Simulation summary

We ran DFT-r2SCAN on the (110) surface of Nb2Mo3 in P4/mmm (9.0 Å film) and found that its surface energy σ is 2.8 J m-2.
We ran r2SCAN+SOC on tetragonal SrAgAl₃Ga₃ in P4mm and found that its V/N is 20 Å3/atom.
We ran DFT-HSE06 on cubic Ca₄CdAg₃ in Im3̄m and found that its V/N is 27 Å3/atom.
We ran WC on FePd3 in I4/mmm and found that its electronic DOS in a window of about ±0.2 eV centered on the Fermi energy is 0.742 states/eV per atom, its avg. Fermi velocity vF is 3.067 10⁵ m/s, its spin polarisation of the electronic states near the Fermi level is -42.11 % and its maximum local spin moment is 3.263 μB. In experiments on FePd3 (AuCu3 type, Pm-3m), the ordered moment is 2.73 μB (for Fe, literature value, atomic order possibly incomplete).
When a sheet of WMo2O8 in P-3m1 (1 layer) is calculated with DFT-HSE06 (remark: doubtful: it includes the strain energy of another functional's geometry), the ΔHf is -1.9 eV/atom.
We ran DFT-HSE06 on a neutral tantalum vacancy in tetragonal Ta₄CoAl in P4/mcc (24-atom cell, μi = μi(pure element)) (remark: doubtful: it includes the strain energy of another functional's geometry) and found that its defect formation energy is 3.9 eV.
When neutral interstitial hydrogen in hexagonal KLuO₂ in P6₃/mmc (32-atom cell, μi = μi(pure element)) is calculated with SevenNet-l3i5 (machine-learned potential), the defect formation energy is 1.8 eV.
We ran DFT-HSE06 on the (001) surface of monoclinic CaV₂O₆ in C2/c (film thickness 11.1 Å) and found that its surface energy σ is 0.6 J m-2.
When Sn substituting for In (site 1 of 5) in Ba2AgIn7 in C222 (1 in 21) is calculated with DFT-r2SCAN, the substitution energy is 0.1 eV.
We ran DFT-HSE06 on orthorhombic SrMgGe in Pnma and found that its computed lowest direct band-gap energy E_dir is 0.398 eV.
We ran sX-LDA on the (010) surface of monoclinic Cs₂NH₅ in Cm (film thickness 8.8 Å) (remark: doubtful: it includes the strain energy of another functional's geometry) and found that its surface energy σ is 0.2 J m-2.
We ran HSEsol on the (110) surface of Ba2GaSn6 in Fm-3m (14.4 Å film) and found that its electronic DOS in a window of about ±0.2 eV centered on the Fermi energy is 0.333 states/eV per atom.
When the (100) surface of tetragonal SrPdZnGe₂ in I4̄m2 (film thickness 6.4 Å) is calculated with MACE-MPA-0 (machine-learned potential), the surface energy σ is 0.8 J m-2.
We ran HSE06+D3(BJ) on niobium substituting for tantalum in monoclinic TaPtSe₃Te in Cm (dopant: Nb, 16.7%) (remark: doubtful: the cell isn't fully relaxed) and found that its electronic DOS in a window of about ±0.4 eV centered on the Fermi energy is 0.340 states/eV per atom.
When the (001) surface of monoclinic ZrSnO₄ in C2/c (film thickness 5.7 Å) is calculated with DFT (LDA), the EA is 4.3 eV.
We ran DFT (LDA) on silicon substituting for arsenic (site 3 of 4) in orthorhombic Ga₆PAs₄Sb in Pmm2 (1 out of 8) (remark: doubtful: it includes the strain energy of another functional's geometry) and found that its substitution energy is 1.3 eV.
When tetragonal Zr₄TaNb₄V₃N₄ in I4mm is calculated with SevenNet-l3i5 (machine-learned potential), the ΔHf is -0.8 eV/atom.
When phosphorus substituting for oxygen (site 5 of 5) in monoclinic Lu₂Si₂O₇ in P2₁/m (1 out of 28) is calculated with DFT-HSE06, the computed largest Eg near the Fermi energy is 2.005 eV, the computed HOMO-LUMO gap is 1.790 eV, the total spin moment ms of the cell is 1 μB and the maximum local spin moment is 0.356 μB. As measured, undoped Lu2Si2O7 (C2/m) has an optical gap of 7.15 eV (10 K, exciton peak in synchrotron VUV luminescence excitation).
When orthorhombic CdHg₂STe₂ in Cmc2₁ is calculated with DFT-PBEsol, the lowest Γ-point phonon frequency excluding acoustic modes (imaginary reported as negative) is 20.94 cm-1.
We ran r2SCAN+SOC on the (112̄0) surface of hexagonal Sc₂SnN in P6₃/mmc (film thickness 8.2 Å) and found that its electron work function is 3.2 eV.
We ran HISS on rhombohedral YRhH₆ in R3̄m and found that its computed largest Eg near the Fermi energy is 2.394 eV and its computed HOMO-LUMO gap is 2.394 eV.
When a neutral Ge vacancy (next to 1 Ge, 3 Pd and 5 Zr) in Zr2PdGe2 in C2/m (30-atom cell) is calculated with HISS, the electronic DOS in a window of about ±0.4 eV centered on the Fermi energy is 0.363 states/eV per atom.
When the (110) surface of monoclinic CoCu₂Al₄ in C2/m (film thickness 7.9 Å) is calculated with DFT-PBEsol, the electron work function is 4.3 eV.
When the (010) surface of La2InGe in Amm2 (13.9 Å film) is calculated with HISS (remark: doubtful: it includes the strain energy of another functional's geometry), the surface energy σ is 1.1 J m-2.